DFT results

Crystal  Symmetry  Case  Method  Remark  Result  experiment
C18H10Cl2O2S2  P-1  +0.75% uniaxial strain along [100]  r2SCAN+D3(BJ)  -  calculated minimum vertical band gap 1.441 eV  unstrained C18H10Cl2O2S2 (P-1): optical gap 2.08 eV (295 K, optical spectroscopy)
Mo₂ZnMgO₈  No. 3  shear strain of +0.75% between the [010] and [001] directions  mBJ  doubtful: the differences between the cells may be largely numerical noise or rounding  electron band mass 1.92 m₀  -
TeAs₂  No. 164  -0.75% strain applied along the [1-100] axis  HSE06+D3(BJ)  -  calculated energy gap 0.00 eV  -
Ga₂TeSe₄  No. 87  +1% strain applied along the [001] axis  HSE  -  calculated energy gap 2.30 eV  -